{"formula": "TlCaCl3", "sg": "Pm-3m", "case": "on the lattice of CsCaCl3", "xc": "MACE-MPA-0 (machine-learned potential)", "longitudinal wave speed cL in a polycrystal [km s⁻¹]": 3.082, "S-wave velocity of the polycrystalline material [km s⁻¹]": 1.684, "Debye temperature from elastic wave velocities [K]": 174.7}
{"formula": "Sr3NCl3", "sg": "Pm-3m", "xc": "PET-OMat-S+D3(BJ) (machine-learned potential)", "longitudinal wave speed cL in a polycrystal [km s⁻¹]": 4.988, "S-wave velocity of the polycrystalline material [km s⁻¹]": 2.970, "Debye temperature from elastic wave velocities [K]": 328.9}
{"formula": "zinc-blende GaN", "xc": "PBEsol", "longitudinal wave speed cL in a polycrystal [km s⁻¹]": 7.328, "S-wave velocity of the polycrystalline material [km s⁻¹]": 4.154, "Debye temperature from elastic wave velocities [K]": 611.4, "lab value": "GaN (P63mc): longitudinal speed of sound 7.799 km/s (single crystal, average of measured single-crystal elastic constants), transverse speed of sound 4.44 km/s (from the single-crystal elastic constants), Debye temperature 608 K"}
{"formula": "Sr2GaBiO6", "sg": "Fm-3m", "xc": "PBEsol", "remark": "doubtful", "longitudinal wave speed cL in a polycrystal [km s⁻¹]": 5.939, "S-wave velocity of the polycrystalline material [km s⁻¹]": 3.359, "Debye temperature from elastic wave velocities [K]": 471.7}
{"formula": "ordered Ga0.5In0.5Sb", "sg": "Ima2", "xc": "PET-OMAD-S (machine-learned potential)", "longitudinal wave speed cL in a polycrystal [km s⁻¹]": 3.616, "S-wave velocity of the polycrystalline material [km s⁻¹]": 2.011, "Debye temperature from elastic wave velocities [K]": 211.0}
{"formula": "C15 HfZn2", "sg": "Fd-3m", "xc": "vdW-DF-C09", "longitudinal wave speed cL in a polycrystal [km s⁻¹]": 4.625, "S-wave velocity of the polycrystalline material [km s⁻¹]": 2.644, "Debye temperature from elastic wave velocities [K]": 348.9, "lab value": "Debye temperature 289 K (calorimetric, low-temperature thermal measurement)"}
{"formula": "Ir3Ga", "sg": "Pm-3m", "xc": "MACE-MPA-0 (machine-learned potential)", "longitudinal wave speed cL in a polycrystal [km s⁻¹]": 4.890, "S-wave velocity of the polycrystalline material [km s⁻¹]": 2.427, "Debye temperature from elastic wave velocities [K]": 331.6}
{"formula": "CuNi4FeS8", "sg": "F-43m", "xc": "MACE-MPA-0 (machine-learned potential)", "longitudinal wave speed cL in a polycrystal [km s⁻¹]": 6.026, "S-wave velocity of the polycrystalline material [km s⁻¹]": 3.165, "Debye temperature from elastic wave velocities [K]": 425.6}
{"formula": "bcc Fe", "sg": "Im-3m", "case": "at 2 GPa", "xc": "MACE-MPA-0 (machine-learned potential)", "longitudinal wave speed cL in a polycrystal [km s⁻¹]": 6.566, "S-wave velocity of the polycrystalline material [km s⁻¹]": 3.581, "Debye temperature from elastic wave velocities [K]": 522.5, "lab value": "Fe (Im-3m) at ambient pressure: longitudinal speed of sound 5960 m/s (298 K, Armco iron), transverse speed of sound 3.26 km/s, Debye temperature 453 K (calorimetric, fit to whole heat capacity curve)"}
{"formula": "ordered Ta0.5Nb0.5", "sg": "Pm-3m", "case": "at 4 GPa", "xc": "PET-OMat-S (machine-learned potential)", "longitudinal wave speed cL in a polycrystal [km s⁻¹]": 4.163, "S-wave velocity of the polycrystalline material [km s⁻¹]": 1.279, "Debye temperature from elastic wave velocities [K]": 165.9, "lab value": "Ta0.5Nb0.5 (alloy, Im-3m) at ambient pressure: Debye temperature 261 K"}
{"formula": "InAlO3", "sg": "Pm-3m", "xc": "MACE-MPA-0 (machine-learned potential)", "longitudinal wave speed cL in a polycrystal [km s⁻¹]": 6.397, "S-wave velocity of the polycrystalline material [km s⁻¹]": 3.548, "Debye temperature from elastic wave velocities [K]": 538.8}
{"formula": "Cu", "sg": "Fm-3m", "xc": "LDA", "remark": "doubtful", "longitudinal wave speed cL in a polycrystal [km s⁻¹]": 5.431, "S-wave velocity of the polycrystalline material [km s⁻¹]": 2.593, "Debye temperature from elastic wave velocities [K]": 391.8, "lab value": "longitudinal speed of sound 4760 m/s (298 K, annealed), transverse speed of sound 2270 m/s (298 K, rolled), Debye temperature 343 K (fcc)"}
{"formula": "B2 HfPt", "xc": "MACE-MPA-0 (machine-learned potential)", "longitudinal wave speed cL in a polycrystal [km s⁻¹]": 3.575, "S-wave velocity of the polycrystalline material [km s⁻¹]": 1.385, "Debye temperature from elastic wave velocities [K]": 176.7}
{"formula": "antifluorite Mg2Sn", "xc": "MACE-MPA-0 (machine-learned potential)", "longitudinal wave speed cL in a polycrystal [km s⁻¹]": 4.521, "S-wave velocity of the polycrystalline material [km s⁻¹]": 2.478, "Debye temperature from elastic wave velocities [K]": 277.9, "lab value": "Debye temperature 340 K (from elastic constants, from measured elastic constants)"}
{"formula": "rock-salt GeS", "xc": "LDA", "longitudinal wave speed cL in a polycrystal [km s⁻¹]": 5.697, "S-wave velocity of the polycrystalline material [km s⁻¹]": 3.480, "Debye temperature from elastic wave velocities [K]": 432.2}
{"formula": "AuAlCr4S8", "sg": "F-43m", "xc": "MACE-MPA-0 (machine-learned potential)", "longitudinal wave speed cL in a polycrystal [km s⁻¹]": 5.474, "S-wave velocity of the polycrystalline material [km s⁻¹]": 2.716, "Debye temperature from elastic wave velocities [K]": 343.3}
{"formula": "zincblende MgS", "xc": "PET-OMat-S+D3(BJ) (machine-learned potential)", "longitudinal wave speed cL in a polycrystal [km s⁻¹]": 6.329, "S-wave velocity of the polycrystalline material [km s⁻¹]": 2.956, "Debye temperature from elastic wave velocities [K]": 352.3}
{"formula": "La3InC", "sg": "Pm-3m", "xc": "PET-MAD-S 1.6 (machine-learned potential)", "longitudinal wave speed cL in a polycrystal [km s⁻¹]": 4.339, "S-wave velocity of the polycrystalline material [km s⁻¹]": 2.433, "Debye temperature from elastic wave velocities [K]": 264.7}
{"formula": "Hf3VC4", "sg": "Pm-3m", "xc": "SevenNet-0 (machine-learned potential)", "longitudinal wave speed cL in a polycrystal [km s⁻¹]": 6.392, "S-wave velocity of the polycrystalline material [km s⁻¹]": 3.624, "Debye temperature from elastic wave velocities [K]": 527.3}
{"formula": "LiPt2", "sg": "Fd-3m", "xc": "PET-OMAD-S (machine-learned potential)", "longitudinal wave speed cL in a polycrystal [km s⁻¹]": 4.457, "S-wave velocity of the polycrystalline material [km s⁻¹]": 2.468, "Debye temperature from elastic wave velocities [K]": 321.5}
{"formula": "MoRu2Al", "sg": "Fm-3m", "case": "on the lattice of NbRu2Al", "xc": "PET-OMat-S (machine-learned potential)", "longitudinal wave speed cL in a polycrystal [km s⁻¹]": 5.443, "S-wave velocity of the polycrystalline material [km s⁻¹]": 2.517, "Debye temperature from elastic wave velocities [K]": 343.3}
{"formula": "cubic Ag2O", "sg": "Pn-3m", "xc": "MACE-MPA-0 (machine-learned potential)", "longitudinal wave speed cL in a polycrystal [km s⁻¹]": 3.098, "S-wave velocity of the polycrystalline material [km s⁻¹]": 0.718, "Debye temperature from elastic wave velocities [K]": 91.80, "lab value": "Debye temperature 90 K"}
{"formula": "hexagonal diamond Si", "sg": "P63/mmc", "xc": "r2SCAN+rVV10", "longitudinal wave speed cL in a polycrystal [km s⁻¹]": 9.021, "S-wave velocity of the polycrystalline material [km s⁻¹]": 5.401, "Debye temperature from elastic wave velocities [K]": 655.2, "lab value": "Si (Fd-3m): longitudinal speed of sound 8.43 km/s (approximate), transverse speed of sound 5.35 km/s (298 K, isotropic average from elastic moduli), Debye temperature 647 K (calorimetric, low-temperature limit, T to 0 K)"}
{"formula": "YN", "sg": "Fm-3m", "case": "on the lattice of ScN", "xc": "PET-MAD-S 1.6 (machine-learned potential)", "longitudinal wave speed cL in a polycrystal [km s⁻¹]": 9.564, "S-wave velocity of the polycrystalline material [km s⁻¹]": 5.328, "Debye temperature from elastic wave velocities [K]": 788.8}